r2SCAN+rVV10 run on barium tin sulfide (BaSnS3) (space group Pnma, #62) finished: formation energy = -1.37 eV/atom
G0W0@r2SCAN run on cesium barium iodide (Cs4BaI5) (space group R-3m, #166) finished: narrowing of the bands at the Fermi level by G0W0 from r2SCAN = -16 %, occupied bandwidth by G0W0 from r2SCAN = 0.41 eV, quasiparticle weight Z at the Fermi level by G0W0 from r2SCAN = 0.584
r2SCAN, intrinsic part, bands filled at 300 K run on Y10Ge3Si3 (space group P-62m) finished: spin Hall conductivity in r2SCAN with the spin along its own flow = 25 ħ/e S/cm, spin Hall conductivity in r2SCAN = -93 ħ/e S/cm
r²SCAN run on Mg2HgSe3 (space group Cc), (010) surface finished: surface energy = 0.37 J/m2
r2SCAN+rVV10 run on CuIn2AsTe2 (space group I-4m2) finished: shear modulus = 24 GPa, Young's modulus = 62 GPa
r²SCAN run on kagome Fe3Sn2 (space group R-3m) finished: ratio of the second-greatest to the greatest of the three principal plasma energies = 1, share of sunlight that a flat surface absorbs = 39 %, transmittance of daylight through a film 10 nm thick = 24 %, plasmonic quality −ε1/ε2 at 633 nm = 0.17, reflectance at 633 nm = 58 %, contrast of the reflectance between polarisations at 633 nm = 6 points
r2SCAN, from the optical spectrum run on Ba5Al9 (space group R-3m) finished: plasma energy of the free electrons = 2.93 eV
r2SCAN+D4 run on SbTe2 (space group P-3m1) finished: spin polarisation of the current, negative for the minority spin = 0.00 %, root-mean-square Fermi velocity = 5.91 10⁵ m/s, plasma frequency along a = 4.57 eV, plasma frequency along b = 4.57 eV, plasma frequency along c = 4.48 eV, lowest plasma frequency of any direction = 4.48 eV
anisotropic Eliashberg theory in r2SCAN run on In4As3S (space group I-42m, #121) finished: superconducting temperature by anisotropic Eliashberg theory in r2SCAN = 0.3 K
r²SCAN run on palladium indium phosphide (Pd5InP) (space group P4/mmm, #123) finished: logarithmic mean energy of the phonons that couple in r2SCAN = 14.4 meV, product of λ and the phonons' mean square energy in r2SCAN = 50 meV²
HSE run on yttrium selenide (YSe2) (space group Immm, #71) finished: theoretical band gap = 0.90 eV
r2SCAN+rVV10 run on mercury zinc selenide (Hg3ZnSe4) (space group I-42m, #121) finished: density = 7.51 g/cm³, energy above competing phases = 24 meV/atom, cohesive energy = 2.21 eV/atom, states at Fermi level = 0.00 per eV per atom
r²SCAN run on Mg2CdWO6 (space group P21) finished: shear modulus = 75 GPa, Young's modulus = 194 GPa
r²SCAN run on Nb6RhPd intermetallic (space group P4/mmm, #123) finished: net magnetic moment = 0.00 μB/atom
r²SCAN run on Ba3SiO5 (space group I4/mcm) finished: volume = 16.7 Å³/atom; vs experiment: volume = 16.62 Å³/atom (diffraction)
HSE06+D3 run on La5O2NS4 (space group C2/m) finished: theoretical band gap = 2.24 eV
r²SCAN run on DyFe2B2 (space group Fddd), (110) surface finished: work function = 4.40 eV
HSE run on Li2SbF5 (space group Cm, #8), carriers: electrons finished: electron mass in HSE06 without spin-orbit coupling, in the lightest direction = 1.093 mₑ, electron mass in HSE06 without spin-orbit coupling, in the heaviest direction = 1.98 mₑ, assured density-of-states mass of the electrons in HSE06 without spin-orbit coupling = 1.43 mₑ, complexity factor of the electrons in HSE06 without spin-orbit coupling = 1.8, assured complexity factor of the electrons in HSE06 without spin-orbit coupling = 1.1, least vertical distance from the electrons' band to the next, near its edge, in HSE06 without spin-orbit coupling = 0.61 eV
GGA-PBEsol run on strontium lanthanum telluride (SrLa3Te4) (space group Cmmm, #65) finished: net magnetic moment = 0.00 μB/atom
r²SCAN run on scandium zirconium nitride (Sc4ZrN4) (space group I4/m, #87) finished: resistivity at 300 K of a square wire 8 nm wide in r2SCAN, with any correction for spin-orbit coupling = 47.7 μΩ cm, Drude lifetime of the electrons at 300 K in r2SCAN, with any correction for spin-orbit coupling = 16.3 fs, phonon-limited resistivity at 77 K by Ziman's formula in r2SCAN, with any correction for spin-orbit coupling = 1.32 μΩ cm, plasma energy in r2SCAN, with any correction for spin-orbit coupling = 3.33 eV, rise of the phonon-limited resistivity with temperature at 300 K in r2SCAN, with any correction for spin-orbit coupling = 0.485 % per K, ratio of the highest to the lowest resistivity by direction in r2SCAN, with any correction for spin-orbit coupling = 1.65
r2SCAN, intrinsic part, bands filled at 300 K run on LiHg3 intermetallic (space group P63/mmc, #194) finished: spin Hall conductivity in r2SCAN with the spin along its own flow = 55 ħ/e S/cm, spin Hall conductivity in r2SCAN = 387 ħ/e S/cm
HSE run on SrMgCr(PO4)2 (space group P-1) finished: theoretical least direct gap = 4.32 eV
r²SCAN run on gallium aluminum oxide (GaAlO2) (space group R-3m, #166) finished: net magnetic moment = 0.00 μB/atom
r²SCAN run on yttrium vanadium oxide (YV3O9) (space group P21/m, #11) finished: lattice thermal conductivity in its best direction at 300 K by the Boltzmann equation in r2SCAN = 2.87 W/(m K)
r2SCAN+rVV10 run on Sr3Lu4O9 (space group R32) finished: density = 7.58 g/cm³, energy above competing phases = 79 meV/atom, cohesive energy = 6.66 eV/atom
r²SCAN run on hafnium zirconium carbide (Hf2ZrC2) (space group R-3m, #166) finished: shear modulus = 71 GPa, Young's modulus = 186 GPa
r²SCAN run on 2H-AlP finished: net magnetic moment = 0.00 μB/atom
r²SCAN run on CaZn10Al2 intermetallic (space group Fmmm, #69) finished: phonon-limited resistivity at 300 K along the best direction in r2SCAN, with any correction for spin-orbit coupling = 12.67 μΩ cm
r²SCAN run on copper chromium telluride (CuCr2Te4) (space group Fd-3m, #227) finished: ratio of the second-greatest to the greatest of the three principal plasma energies = 1, share of sunlight that a flat surface absorbs = 61 %, transmittance of daylight through a film 10 nm thick = 36 %, plasmonic quality −ε1/ε2 at 532 nm = 0.00, reflectance at 532 nm = 39 %, contrast of the reflectance between polarisations at 532 nm = 0 points
r2SCAN+U run on ZnMnTi2O6 (space group R3), (0001) surface finished: surface energy = 0.81 J/m2
r2SCANh run on palladium zirconium fluoride (PdZrF6) (space group R-3, #148) finished: net magnetic moment = 0.00 μB/atom
r2SCAN+U run on SrSCl(20-1) surface (space group C2/m, #12) finished: surface energy = 0.09 J/m2